DFT results

[RPBE] cubic GaAs, under 4 GPa pressure: theoretical minimum direct band gap = 0.923 eV; vs experiment: GaAs (F-43m) at ambient pressure: band gap = 1.4 eV (300 K)
[DFT (LDA)] sinoite (Si2N2O), under 8 GPa pressure: theoretical minimum direct band gap = 5.707 eV
[HSE06@PBE] AlGaInAs3 (Imm2, No. 44), in the unit cell of InGaAlP3: theoretical minimum direct band gap = 1.956 eV
[hybrid DFT (HSE06)] Al2InN3 (P3m1, No. 156), under biaxial strain of +3% in the (0001) plane: theoretical minimum direct band gap = 2.365 eV
[SCAN] RbN3 (P4/mmm, No. 123), under 4 GPa pressure: theoretical minimum direct band gap = 4.269 eV
[HSEsol] Cu2BaSe2 (I4/mmm, No. 139): theoretical minimum direct band gap = 1.181 eV; vs experiment: Cu2BaSe2 (Pnma): band gap = 1.63 eV (diffuse reflectance)
[mBJ] AlBNAs (R3m, No. 160), under biaxial strain of -1% in the (0001) plane: theoretical minimum direct band gap = 1.436 eV
[HSE06@PBE] ZnGeO3 (R-3c, No. 167): theoretical minimum direct band gap = 3.359 eV
[PBE0@PBE] ZnO (F-43m, No. 216), under biaxial strain of -1% in the (001) plane: theoretical minimum direct band gap = 3.167 eV; vs experiment: unstrained ZnO (zinc blende, F-43m): band gap = 3.27 eV
[PBE0@PBE] fluorite-type SrCl2, under 1 GPa pressure: theoretical minimum direct band gap = 7.605 eV; vs experiment: SrCl2 (Fm-3m) at ambient pressure: band gap = 7.5 eV
[GW (G0W0@PBE)] BeTe (F-43m, No. 216), under biaxial strain of +2.4% in the (110) plane: theoretical minimum direct band gap = 4.293 eV; vs experiment: unstrained BeTe (F-43m): smallest direct gap = 4.2 eV
[PBEsol+D3(BJ)] ZnBeS2 (P3m1, No. 156): theoretical minimum direct band gap = 3.138 eV
[LDA (VWN)] AlInN2 (R-3m, No. 166): theoretical minimum direct band gap = 2.183 eV; vs experiment: Al0.5In0.5N (alloy, wurtzite, P63mc): optical gap = 2.56 eV (film, sputtered on sapphire, degenerate n-type 10^20-10^21 cm-3, Burstein-Moss shifted)
[DFT (LDA)] BiCoZr (F-43m, No. 216): theoretical minimum direct band gap = 1.751 eV
[DFT (LDA)] GaBP2 (P3m1, No. 156), under biaxial strain of +2.4% in the (0001) plane: theoretical minimum direct band gap = 0.763 eV
[DFT (PBEsol)] delafossite GaCuO2 (R-3m, No. 166), under 5 GPa pressure: theoretical minimum direct band gap = 1.802 eV; vs experiment: GaCuO2 (Pna21) at ambient pressure: band gap = 1.47 eV (powder, diffuse reflectance absorption edge)
[DFT (LDA)] AlBAs2 (P-4m2, No. 115): theoretical minimum direct band gap = 0.636 eV
[HSE06@PBE] Ca2PI (R-3m, No. 166), under 4 GPa pressure: theoretical minimum direct band gap = 2.500 eV
[DFT (PBEsol)] ZnPbSe2 (P-4m2, No. 115): theoretical minimum direct band gap = 1.111 eV
[GLLB-SC] chalcopyrite GaAgS2: theoretical minimum direct band gap = 2.230 eV; vs experiment: band gap = 2.7 eV (chalcopyrite, 298 K)
[GLLB-SC] BN (F-43m, No. 216), under biaxial strain of -2% in the (110) plane: theoretical minimum direct band gap = 11.12 eV; vs experiment: BN (hexagonal (h-BN), P63/mmc): smallest direct gap = 6.4 eV (film, 300 K, photocurrent spectroscopy)
[PBE0] Ge3Si (P-4m2, No. 115), under biaxial strain of +1.5% in the (001) plane: theoretical minimum direct band gap = 1.611 eV
[HSE06@PBE] GaInN2 (R-3m, No. 166): theoretical minimum direct band gap = 1.683 eV; vs experiment: In0.5Ga0.5N (alloy, wurtzite, P63mc): band gap = 1.75 eV (film, 295 K, optical absorption)
[hybrid DFT (HSE06)] rock-salt CaSe (Fm-3m), at 2 GPa: theoretical minimum direct band gap = 3.938 eV; vs experiment: CaSe (NaCl structure, Fm-3m) at ambient pressure: smallest direct gap = 4.9 eV (2 K, at X)